Calculated properties

compound  symmetry  case  theory  remark  maximum zone-center phonon frequency (no LO-TO splitting) [cm⁻¹]  measured
orthorhombic Al4Ni3Ag  Cmmm  -  SevenNet-l3i5 (machine-learned potential)  doubtful: it relaxed to a cell whose proportions differ from the given one's by over 8%; without LO-TO splitting  332  -
PdAuZn  Cm  -2.25% biaxial strain in the (001) plane  PBEsol  without LO-TO splitting  209  -
orthorhombic PbLi2Se3  Imm2  -  r2SCAN  without LO-TO splitting  356  -
rhombohedral cesium hexafluorobromate  R-3m  +2.25% biaxial strain in (11-20), no Poisson relaxation  r2SCAN  without LO-TO splitting  557  unstrained CsBrF6 (R-3): highest zone-centre phonon 562 cm⁻¹ (powder, Raman)
tetragonal Ga3InP2Sb2  P-4m2  -  PBEsol  without LO-TO splitting  319  -
trigonal CaRbSbI6  P312  -  PBEsol  without LO-TO splitting  190  -
monoclinic NiC2N2SeS  Cm  -  r2SCAN+rVV10  without LO-TO splitting  2195  -
GeCu2O4  Fddd  +1% biaxial strain in the (110) plane  r2SCAN  without LO-TO splitting  776  -